DFT results

At the WC level, a neutral $\mathrm{Vac_{P}}$ center (site 3 of 3) in ordered AlP$_{0.5}$As$_{0.5}$ (Cm) (supercell size: 36 atoms, reference: pure elements) (remark: doubtful: it includes the strain energy of another functional's geometry) shows a defect formation energy of 3.91 eV.

At the RPBE level, a sheet of WSSe (R3m) (2 layers) shows a computed direct gap E$_{g}$,dir of 1.228 eV. Experimentally, WSSe (alloy, P63/mmc) has an optical gap of 1.77 eV (1 layer, micro-photoluminescence peak).

At the PBEsol level, Hf$_{2}$MgN$_{3}$I (P4/mmm) (remark: doubtful: it includes the strain energy of another functional's geometry) shows a heat of formation of -1.42 eV atom⁻¹.

At the PET-MAD-S 1.6+D3(BJ) (machine-learned potential) level, a neutral $\mathrm{Vac_{Bi}}$ center (next to 3 Bi and 3 Se) in laitakarite (Bi$_{4}$Se$_{3}$) (R-3m) ((0001) biaxial strain ε = +0.8%, 28-atom cell, Bi-rich limit) shows a defect formation energy of 1.51 eV.

According to PBE, Cd2Zn2SnGe3O12 (R3) has an average volume per atom of 11.8 Å³/atom.

At the PBE level, a $\mathrm{Sb_{Se}}$ center in Au$_{3}$RbSe$_{2}$ (P-3m1) (1 of 12 replaced) shows an a of 6.128 angstrom, a lattice constant c of 5.901 angstrom, a ⟨d⟩ from the doped site to its 3 NNs of 2.631 angstrom and a relative change in mean atomic volume of -0.385 %.

According to PBE+D3(BJ), a $\mathrm{Al_{Ti}}$ center in MoTiS$_{4}$ (P-6m2) (1 of 4 replaced) has a density of states within about 0.4 eV of the Fermi energy of 0.217 states/eV per atom.

According to HSE06@PBE, AlYO$_{3}$ (R-3c) has a computed band-gap energy of 6.98 eV.

According to r2SCAN, a neutral Sc-on-Y antisite in YSc2InN4 (R3m) (32-atom cell) has a computed widest gap in the density of states around E$_{F}$ of 1.149 eV and a computed occupied-unoccupied gap of 1.149 eV.

At the PBEsol level, TaSiC$_{2}$ (P6$_{3}$mc) shows a lowest optical phonon frequency at Γ (imaginary shown as negative) of 65.28 cm^-1.

According to PBE+D3(BJ), a 2D form of PtSnS$_{4}$ (P2/m) (2-layer) has a VBM depth below vacuum of 6.09 eV.

According to PBE, a GaCuSSe(010) slab (Cc) (11.5-Å-thick slab) has a VBM depth below vacuum of 5.20 eV.

According to PBEsol, a monoclinic CoGe(100) slab (11.4-Å-thick slab) has a work function φ of 4.57 eV.

At the rev-vdW-DF2 level, Bi substituting for Se (next to 1 Pt and 2 Sn) in SnPtSe4 (P2/m) (1 in 16) shows a density of states within about 0.4 eV of the Fermi energy of 0.278 states/eV per atom.

At the PBE level, a Ba atom occupying a Cs lattice site in cubic perovskite cesium cadmium fluoride (Pm-3m, #221) (1 of 8 replaced) (remark: doubtful) shows a M$_{tot}$ per cell of 0.180 μ_B and a maximum spin magnetic moment on a single atom of 0.004 μ_B.

According to PET-OMat-S+D3(BJ) (machine-learned potential), a neutral $\mathrm{Al_{i}}$ center in zinc-blende AlP (supercell of 32 atoms, under aluminum-rich conditions) has a defect formation energy of 3.27 eV.

At the Stillinger-Weber (force field) level, Zn$_{4}$CdS$_{4}$Te (R3m) shows a lowest optical phonon frequency at Γ (imaginary shown as negative) of 45.01 cm^-1.

At the PBEsol level, a neutral Au vacancy in Au2InGa2 (P63/mmc) (30-atom cell) shows a density of states within about 0.4 eV of the Fermi energy of 0.366 states/eV per atom.

According to PBEsol, a neutral $\mathrm{Vac_{Cs}}$ center in vacancy-ordered double perovskite SnCs$_{2}$Br$_{6}$ (supercell size: 36 atoms, reference: pure elements) has a defect formation energy of 5.01 eV.

According to WC, a Cu3Au-type Zn$_{3}$Ti(111) slab (6.7-Å-thick slab) (remark: doubtful: it includes the strain energy of another functional's geometry) has an E$_{surf}$ of 1.66 J/m².

According to PBE, a CdPb$_{3}$S$_{4}$(11-20) slab (R-3m) (4.1-Å-thick slab) has a computed direct gap E$_{g}$,dir of 2.109 eV.

According to PBE+D3, a neutral $\mathrm{Vac_{H}}$ center in H$_{2}$CdO$_{2}$ (P-3m1) (simulation box of 30 atoms) has a computed widest gap in the density of states around E$_{F}$ of 1.612 eV and a computed occupied-unoccupied gap of 0.058 eV. In experiments on H2CdO2 (P-3m1), the band gap is 4.45 eV (nanostructure, 40 nm, optical absorption).

At the PBE level, a neutral $\mathrm{Vac_{Ta}}$ center in Ta$_{2}$O$_{2}$F$_{3}$ (C2/c) (simulation box of 28 atoms) shows an average outward displacement of the defect's nearest neighbors of 0.184 angstrom and a maximum host-atom displacement Δr$_{max}$ of 0.519 angstrom.

According to SCAN, a neutral $\mathrm{Al_{Ag}}$ center in Al$_{3}$Ag (Cmmm) (simulation box of 32 atoms) has a density of states within about 0.4 eV of the Fermi energy of 0.349 states/eV per atom.